BaAg3Sb2 (C2/m, #12) by r2SCAN+rVV10 => formation enthalpy -0.46 eV/atom
L21 Cu2MnAl by r²SCAN => bulk elastic modulus 131 GPa; vs observed: bulk modulus 109.9 GPa (300 K, from the elastic constants measured by Michelutti et al.)
Sr18Ni13O42 (P1, #1) by r2SCAN+U => formation enthalpy -2.05 eV/atom
NbAu4 (I4/mmm, #139) by r²SCAN => density of states at the Fermi level with spin-orbit coupling 0.48 per eV per atom
Mg5Pd4Pt (P4/mmm, #123) by r²SCAN => average QTAIM charge of Mg 1.59 e, average QTAIM charge of Pd -1.54 e, average QTAIM charge of Pt -1.80 e
γ-caesium lead triiodide (Pnma, #62) by r2SCAN+rVV10 => hole effective mass along b 0.25 m0, hole mass parallel to the c-axis 0.33 m0, hole effective mass along the a axis 0.40 m0
Hf3Al4C6 (R-3m, #166) by r²SCAN => 5d-projected local density of states at the Fermi level per eV per hafnium atom 0.12, 3p-projected local density of states at the Fermi level per eV per aluminum atom 0.015, 2p-projected local density of states at the Fermi level per eV per carbon atom 0.21
SrIr4In6 (I-42m) by r²SCAN => Ir–In nearest-neighbor distance 2.61 Å, Sr–Ir nearest-neighbor distance 3.40 Å
orthorhombic NH4H2PO4 by r2SCAN+rVV10 => H–O nearest-neighbor distance 1.00 Å, N–H nearest-neighbor distance 1.03 Å, P–O nearest-neighbor distance 1.50 Å
Y2BiIrO8 (Cmmm) by r²SCAN => volume per atom 13.7 Å³ per atom
La2CoTiO6 (P21/c) by r2SCAN+U => formation enthalpy -3.25 eV/atom
YZr2Ru (Immm, #71) by r²SCAN => unscreened plasma frequency 3.97 eV, vF,rms 4.54 ×10⁵ m/s, ρ0 × λ 15.1 ×10⁻¹⁶ Ω m², minimum plasma frequency 3.81 eV, max. plasma freq. 4.18 eV, ρ0λ along the best axis 13.8 ×10⁻¹⁶ Ω m²
Cu3Te2S2 (C2/m, #12) by r²SCAN => per-atom electron population of the occupied S(3p) states 4.9, mean energy of the filled sulfur 3p states measured from the Fermi level -3.65 eV
La2Pd3CuSn4 (P-4m2) by r²SCAN => unscreened plasma energy of the conduction electrons 4.80 eV, minimum unscreened plasma energy over polarizations 4.00 eV, lowest volume plasmon energy Ep 12.49 eV, localized surface plasmon resonance quality factor −ε1/ε2 at 633 nm 0.28, solar absorptance of an opaque sample 43 %, visible light transmission (VLT) through a 10 nm film 37 %
MnNi6Pt5 (Cmmm) by r²SCAN => Ni–Pt nearest-neighbor distance 2.59 Å, Mn–Ni nearest-neighbor distance 2.61 Å
Sc8MgC4 (C2/m, #12) by r²SCAN => unscreened plasma frequency 1.71 eV, vF,rms 1.83 ×10⁵ m/s, ρ0 × λ 34.5 ×10⁻¹⁶ Ω m², minimum plasma frequency 1.13 eV, max. plasma freq. 2.45 eV, ρ0λ along the best axis 18.2 ×10⁻¹⁶ Ω m²